{"compound": "ordered Sc0.5In0.5N", "space_group": "P4/mmm, tetragonal", "system": "-1% uniaxial strain along [100]", "method": "PBEsol", "volume per atom [Å³/atom]": 11.9}
{"compound": "rock-salt lanthanum antimonide", "system": "at 0.5 GPa", "experiment": "LaSb (Fm-3m) at ambient pressure: volume = 34.17 Å³/atom (diffraction)", "method": "AM05", "volume per atom [Å³/atom]": 33.4}
{"compound": "wurtzite aluminum nitride", "space_group": "P63mc, hexagonal", "system": "-1.5% uniaxial strain along [11-20]", "experiment": "unstrained AlN (P63mc): volume = 10.43 Å³/atom (diffraction)", "method": "PBE", "volume per atom [Å³/atom]": 10.6}
{"compound": "CdS", "space_group": "P63mc", "experiment": "CdS (F-43m): volume = 24.81 Å³/atom (diffraction)", "method": "Stillinger-Weber (force field)", "volume per atom [Å³/atom]": 24.8}
{"compound": "Cs2MgMnF6", "space_group": "R3m", "method": "PBE+U", "volume per atom [Å³/atom]": 17.4}
{"compound": "N2TaW", "space_group": "P4/mmm, tetragonal", "method": "PBEsol", "volume per atom [Å³/atom]": 10.3}
{"compound": "W5Ge3", "space_group": "P63/mcm", "method": "SevenNet-0 (machine-learned potential)", "volume per atom [Å³/atom]": 15.7}
{"compound": "NPSr3", "space_group": "Pm-3m, cubic", "method": "MACE-MPA-0 (machine-learned potential)", "volume per atom [Å³/atom]": 26.2}
{"compound": "O6Pt3Sr", "space_group": "Cmmm, orthorhombic", "method": "vdW-DF", "volume per atom [Å³/atom]": 13.3}
{"compound": "PbSiCTe", "space_group": "R3m", "system": "at 2 GPa", "method": "r2SCAN+rVV10", "volume per atom [Å³/atom]": 24.8}
{"compound": "purple plague (AuAl2)", "space_group": "Fm-3m", "experiment": "volume = 18.00 Å³/atom (diffraction)", "method": "rSCAN", "volume per atom [Å³/atom]": 18.2}
{"compound": "ordered Ge0.2Si0.8", "space_group": "R3m, rhombohedral", "system": "-1.5% uniaxial strain along [11-20]", "method": "Tersoff (force field)", "volume per atom [Å³/atom]": 20.4}
{"compound": "NiPt", "space_group": "P-6m2, hexagonal", "system": "+3.6% uniaxial strain along [0001]", "method": "r2SCAN", "volume per atom [Å³/atom]": 13.5}
{"compound": "ordered Cd0.25Zn0.75O", "space_group": "P4/mmm, tetragonal", "method": "MACE-MPA-0 (machine-learned potential)", "volume per atom [Å³/atom]": 11.2}
{"compound": "ordered LiTa0.5Nb0.5O3", "space_group": "R3, rhombohedral", "method": "PBEsol", "volume per atom [Å³/atom]": 10.5}
{"compound": "CoNiAu2Sn4", "space_group": "C2/m", "system": "-1.5% biaxial strain in the (001) plane", "method": "SevenNet-l3i5 (machine-learned potential)", "volume per atom [Å³/atom]": 20.0}